Calculated properties

| crystal | symmetry | method | mean atomic volume [A^3/atom] | observed |
|---|---|---|---|---|
| TiTaMo2 | #44 | PET-OMAD-S (machine-learned potential) | 16 | - |
| Sc2AlRu | #123 | DFT (PBEsol) | 17 | - |
| ordered K0.5Li0.5Ta0.5Nb0.5O3 | #216 | DFT (PBEsol) | 12 | - |
| Ga2TeSSe | #9 | DFT (PBE) | 27 | - |
| wurtzite ZnO | P63mc | DFT (PBEsol) | 12 | volume 11.90 Å³/atom (293 K, diffraction) |
| CsKTeCl6 | #216 | revPBE+D3 | 32 | - |
| Ta3WO8 | C2/m | DFT (PBEsol) | 12 | - |
| rock-salt HfN | #225 | r2SCAN+rVV10 | 11 | volume 11.53 Å³/atom (diffraction) |
| IrCu5 | #12 | PET-OMat-S (machine-learned potential) | 12 | - |
| TiSnO4 | #186 | rigid-ion Morse (force field) | 26 | - |
| ilmenite-type MgGeO3 | R-3 | SevenNet-0 (machine-learned potential) | 10 | volume 9.67 Å³/atom (diffraction) |
| ordered Sn0.5Ge0.5O2 | #65 | MACE-MPA-0 (machine-learned potential) | 11 | - |
| AlN | P-6m2 | r2SCAN+rVV10 | 12 | AlN (P63mc): volume 10.43 Å³/atom (diffraction) |
| SrCaGaTaO6 | #82 | DFT (LDA) | 12 | - |
| CuPt-ordered GaP0.5As0.5 | - | DFT (PBEsol) | 21 | - |
| PbNbO3 | Pm-3m | DFT (LDA) | 13 | - |